Relaxed structures from a DFT study of interstitial Na in TeO2 (P41212)

They can include metastable forms and reference structures, such as a clean host or a free molecule. Learned potentials proposed many of the starting structures, and made any amorphous part.

A periodic cell (NaO32Te16, charge -1), relaxed in r2SCAN with forces of up to 0.31 eV/Å left:
49
Lattice="-9.6885 0 0 0 -9.6885 0 -4.8443 -4.8443 7.7035" pbc="T T T"
O -3.038 -5.982 0.447
O -3.038 -1.185 0.456
O -7.898 -0.997 0.532
O -8.813 -3.54 1.161
O -3.989 -8.472 1.26
O -4.105 -3.556 1.309
O -9.3 -8.383 1.418
Te -8.128 -6.715 1.849
Te -2.465 -7.054 1.907
Te -2.515 -2.317 1.861
Te -7.391 -2.236 1.864
Na -5.619 -7.609 2.374
O -6.098 -5.365 2.407
O -11.054 -10.346 2.517
O -6.081 -10.305 2.466
O -11.129 -5.474 2.615
O -3.78 -6.632 3.195
O -3.739 -11.578 3.252
O -8.581 -11.451 3.251
Te -9.821 -9.773 3.819
Te -4.984 -4.85 3.798
Te -4.862 -9.953 3.856
O -8.774 -6.875 3.867
Te -9.791 -5.071 3.921
O -11.366 -8.351 4.286
O -6.588 -3.603 4.28
O -6.431 -8.521 4.384
O -11.181 -3.561 4.377
O -5.498 -5.985 5.211
O -5.461 -11.014 5.279
O -10.322 -10.781 5.331
O -10.524 -5.883 5.494
Te -7.167 -12.254 5.737
Te -7.095 -7.392 5.731
Te -12.002 -7.338 5.745
Te -11.907 -12.179 5.785
O -13.388 -8.894 5.988
O -8.414 -8.973 6.219
O -8.39 -4.217 6.16
O -13.254 -4.067 6.32
O -6.064 -12.835 7.131
O -10.738 -12.778 7.164
O -10.936 -8.014 7.154
O -5.971 -7.929 7.175
O -12.703 -10.893 7.53
Te -14.3 -9.556 7.519
Te -14.419 -14.383 7.647
Te -9.518 -14.411 7.604
Te -9.518 -9.552 7.637
